Computed values

Within r²SCAN, Cu4AgPd2In3Sn2 (space group Cm, No. 8) is found to have a density of states within about 0.4 eV of the Fermi energy of 0.355 states/eV per atom.
Within r²SCAN, Sc substituting for Ta (3-fold site) in Ta3AlC2 (space group P63/mmc) (1 in 24) is found to have a density of states within about 0.4 eV of the Fermi energy of 0.241 states/eV per atom.
Within HSE, neutral antisite silver on the aluminum sublattice in MgAg6Al (space group P4/mmm, No. 123) (32-atom host supercell) is found to have a density of states within about 0.4 eV of the Fermi energy of 0.244 states/eV per atom.
Within GGA-PBEsol, Cr12SnSi3 (space group Fm-3) is found to have a density of states within about 0.4 eV of the Fermi energy of 0.701 states/eV per atom, a modulus of rigidity (Hill average) of 144.9 GPa, a VRH-averaged elastic modulus E of 364.2 GPa, a maximum phonon frequency at Γ (simulation cell) of 423.4 cm-1, a mixing enthalpy with respect to Pm-3n Cr3Si and Pm-3n Cr3Sn of 10.02 meV atom⁻¹ and a Poisson's ratio from the Hill-averaged bulk and shear moduli of 0.256.
Bromine incorporated on the tellurium sublattice (site 3 of 3) in Hf3ZrS5Te3 (space group P3m1, No. 156) (on 1 of 12 sublattice sites) was studied in OFR2, where its density of states within about 0.4 eV of the Fermi energy equals 0.287 states/eV per atom.
Within HISS, TaMo3Se6Te2 (space group P1, No. 1) is found to have a density of states within about 0.4 eV of the Fermi energy of 0.277 states/eV per atom.
Within LDA, Ag2CuAl9 (space group P-3, No. 147) is found to have a density of states within about 0.4 eV of the Fermi energy of 0.355 states/eV per atom.
Within GGA-PBEsol, cadmium incorporated on the iridium sublattice (12-fold site) in Ir3Si (space group I4/mcm, No. 140) (with 4.17% cadmium) is found to have a density of states within about 0.4 eV of the Fermi energy of 0.514 states/eV per atom.
The neutral vanadium vacancy (site 1 of 4) in V15Al (space group Pm-3m, No. 221) (32-atom host supercell) was studied in GGA-PBEsol, where its density of states within about 0.4 eV of the Fermi energy equals 1.418 states/eV per atom.
Within GGA-PBEsol, O substituting for N (next to 5 Ti and 1 V) in Ti5VC3N3 (space group Pm) (1 in 6) is found to have a density of states within about 0.4 eV of the Fermi energy of 0.364 states/eV per atom.
The neutral gold vacancy (5-fold site) in La2IrAu3Ga4 (space group P-4m2, No. 115) (30-atom host supercell) was studied in GGA-PBEsol, where its density of states within about 0.4 eV of the Fermi energy equals 0.615 states/eV per atom.
NbMoSn2S8 (space group Pmm2, No. 25) was studied in rev-vdW-DF2, where its density of states within about 0.4 eV of the Fermi energy equals 0.477 states/eV per atom.
Mercury incorporated on the gallium sublattice in YCoGa (space group P31m, No. 157) (on 1 of 9 sublattice sites) was studied in HSE (remark: doubtful: the cells may differ in a second way, such as a distortion that only some of them made, so their differences needn't come from the stated change), where its density of states within about 0.4 eV of the Fermi energy equals 0.528 states/eV per atom.
Within BEEF-vdW, neutral antisite calcium on the barium sublattice (next to 2 Ba, 8 Ca and 4 Sr) in Ba5Sr2Ca5 (space group C2/m, No. 12) (36-atom host supercell) is found to have a density of states within about 0.4 eV of the Fermi energy of 1.491 states/eV per atom.
Tin incorporated on the silicon sublattice in D88 Zr5Si3 (on 1 of 12 sublattice sites) was studied in r²SCAN, where its density of states within about 0.4 eV of the Fermi energy equals 0.494 states/eV per atom.
Cl substituting for Se (site 2 of 2) in La6IrP2Se3 (space group P-1) (1 in 9) was studied in GGA-PBEsol, where its density of states within about 0.4 eV of the Fermi energy equals 0.536 states/eV per atom.
A neutral Sb vacancy (9-fold site) in Zr2GaSb3 (space group P-4m2) (24-atom cell) was studied in HSE, where its density of states within about 0.4 eV of the Fermi energy equals 0.367 states/eV per atom.
Lead incorporated on the niobium sublattice in NbRh (space group P4/mmm, No. 123) (on 1 of 16 sublattice sites) was studied in r²SCAN, where its density of states within about 0.4 eV of the Fermi energy equals 0.779 states/eV per atom.
Within TM, a neutral B interstitial in Hf5TiC6 (space group P-3m1) (36-atom cell) is found to have a density of states within about 0.4 eV of the Fermi energy of 0.197 states/eV per atom.
Within vdW-DF2, neutral antisite titanium on the molybdenum sublattice in WTiMo2S8 (space group Imm2, No. 44) (24-atom host supercell) is found to have a density of states within about 0.4 eV of the Fermi energy of 0.526 states/eV per atom.
Y2HfPt3Si4 (space group P-4m2, No. 115) was studied in LDA, where its density of states within about 0.4 eV of the Fermi energy equals 0.353 states/eV per atom.
NiCu3 (space group R-3m, No. 166) was studied in LDA, where its density of states within about 0.4 eV of the Fermi energy equals 0.634 states/eV per atom.
Nb2Fe3Al (space group P6_3/mmc, No. 194) was studied in MS1, where its density of states within about 0.4 eV of the Fermi energy equals 0.785 states/eV per atom, its electron spin polarization in an energy window around EF equals 18.61 % and its largest single-site spin moment (m_max) equals 1.767 μB.
Within r2SCAN+rVV10, a neutral Ni vacancy in Ca2RhNiGe2 (space group P-4m2) (24-atom cell) is found to have a density of states within about 0.4 eV of the Fermi energy of 0.661 states/eV per atom.
Within r2SCAN-L, Zr5Ga3 (space group P6_3/mcm, No. 193) is found to have a density of states within about 0.4 eV of the Fermi energy of 0.937 states/eV per atom.
Se substituting for B in Ta3B2 (space group P4/mbm) (1 in 12) was studied in HLE17, where its density of states within about 0.4 eV of the Fermi energy equals 0.278 states/eV per atom.
Neutral antisite palladium on the niobium sublattice in Nb4Pd5 (space group I4/mmm, No. 139) (27-atom host supercell) was studied in r²SCAN, where its density of states within about 0.4 eV of the Fermi energy equals 0.777 states/eV per atom.
Within GGA-PBEsol, Pt2NiPdGe2 (space group P-4m2, No. 115) is found to have a density of states within about 0.4 eV of the Fermi energy of 0.248 states/eV per atom and a mixing enthalpy with respect to P4/nmm PtNiGe and P4/nmm PtPdGe of 16.79 meV atom⁻¹.
Within LDA, alpha-cobalt metal (space group P6_3/mmc, No. 194) is found to have a density of states within about 0.4 eV of the Fermi energy of 1.189 states/eV per atom, an electron spin polarization in an energy window around EF of -29.61 % and a largest single-site spin moment (m_max) of 1.546 μB. Measurements on Co (P63/mmc) find an ordered moment of 1.71 μB (powder, for Co).
Ti4Cr3N7 (space group I4mm, No. 107) was studied in BEEF-vdW (remark: not the ground state), where its density of states within about 0.4 eV of the Fermi energy equals 0.459 states/eV per atom, its electron spin polarization in an energy window around EF equals 11.71 % and its largest single-site spin moment (m_max) equals 2.467 μB.
La2PtGe3 (space group Pmm2, No. 25) was studied in r²SCAN, where its density of states within about 0.4 eV of the Fermi energy equals 0.423 states/eV per atom.
Within GGA-PBEsol, La3B2N4 (space group Immm) is found to have a density of states within about 0.4 eV of the Fermi energy of 0.175 states/eV per atom.